alpha-quartz BeF2 (space group P3_121) | DFT-r2SCAN | calculated E_gap: 9.43 eV
TiHfSi2 (space group Pmc2_1), (001) plane strained biaxially by +4.5% | revTPSS | calculated E_gap: 0.00 eV
NbTaLi2O6 (space group R3) | PBE+U | calculated E_gap: 3.51 eV
WCl6 (space group Im-3m), +1% biaxial strain in the (001) plane, other dimensions held | DFT-HSE06 | calculated E_gap: 2.60 eV
SnCdO2 (space group P4mm), cell parameters taken from MgSnO2 | PBE+D3(BJ) | calculated E_gap: 0.42 eV
PtK2C2 (space group P-3m1), strained +3.6% in shear between [11-20] and [1-100] | SCAN | calculated E_gap: 0.88 eV
HgZnCd2Mg2Te6 (space group C2) | LAK | calculated E_gap: 1.49 eV
AlInO3 (space group R32), under uniaxial strain of +3% in the [1-100] direction | DFT-r2SCAN | calculated E_gap: 3.02 eV
GaIn3Te2Se2 (space group P3m1), under uniaxial strain of -1.5% in the [1-100] direction | HSE03 | calculated E_gap: 0.77 eV
AlGa2BN4 (space group Pm) | GW (G0W0@PBE) | calculated E_gap: 3.86 eV
ScGe2SbTe5 (space group P3m1), under an applied pressure of 6 GPa | DFT (LDA) | calculated E_gap: 0.00 eV
Cd4As2S (space group P3m1), (0001) plane strained biaxially by -3% | DFT-PBE | calculated E_gap: 0.00 eV
CuPt-ordered Ga2PAs (space group R3m), -2% uniaxial strain along [11-20] | PBE+D3+SOC | calculated E_gap: 0.68 eV [experiment: unstrained Ga2PAs (alloy, F-43m): band gap = 2.0 eV (300 K)]
Ag3Ni3Sb2 (space group P4mm) | DFT-r2SCAN | calculated E_gap: 0.00 eV
PbBr2 (space group P-3m1) | GW (G0W0@PBE) | calculated E_gap: 3.50 eV [experiment: PbBr2 (Pnma): band gap = 4.1 eV (8 K, two-photon excitation spectroscopy)]
CuNi2Co (space group R3m) | r2SCAN+rVV10 | calculated E_gap: 0.00 eV
ScBiO3 (space group R3c) | DFT (LDA) | calculated E_gap: 3.01 eV
GaInN2 (space group R3m), under uniaxial strain of -0.5% in the [0001] direction | HSE06@PBE | calculated E_gap: 1.21 eV [experiment: In0.5Ga0.5N (alloy, wurtzite, P63mc): band gap = 1.75 eV (film, 295 K, optical absorption)]
Ga2AsBr (space group R3m), +0.5% biaxial strain in the (0001) plane | PBE0@PBE (remark: doubtful: the step to a band edge, which was taken from another method's bands, may not hold here) | calculated E_gap: 2.36 eV
Mg2Sb3AsO12 (space group Cmm2) | DFT-r2SCAN | calculated E_gap: 1.85 eV
WTa6C7 (space group C2/m) | DFT-r2SCAN | calculated E_gap: 0.00 eV
GeBi4Te7 (space group P-3m1), under an applied pressure of 3 GPa | DFT (LDA) | calculated E_gap: 0.35 eV [experiment: GeBi4Te7 (P-3m1) at ambient pressure: band gap = 0.21 eV (electrical resistivity)]
YLaO3 (space group P-3m1), (0001) plane strained biaxially by -1.6% | HSE06@PBE | calculated E_gap: 5.78 eV
rutile SnO2 | revPBE (remark: doubtful: the gap is so narrow that the bands may be crossed or inverted) | calculated E_gap: 0.05 eV [experiment: band gap = 3.62 eV (rutile, 298 K)]